{"compound": "BiTlCs₂Br₆", "space_group": "Fm3̄m", "system": "-2.25% biaxial strain in the (001) plane", "method": "DFT-PBEsol", "theoretical band gap [eV]": 1.3}
{"compound": "soda niter (sodium nitrate)", "system": "at 1.5 GPa", "method": "DFT-PBE", "volume [Å³/atom]": 12, "experiment": "NaNO3 (R-3c) at ambient pressure: volume 12.48 Å³/atom (293 K, diffraction)"}
{"compound": "Ga₄TeSe₃", "space_group": "P3m1", "method": "PET-OMat-S+D3(BJ) (machine-learned potential)", "volume [Å³/atom]": 26}
{"compound": "LuGaO₃", "space_group": "R3c", "method": "MACE-MPA-0+D3(BJ) (machine-learned potential)", "lowest optical phonon at the zone centre (negative if imaginary) [cm⁻¹]": 125.0}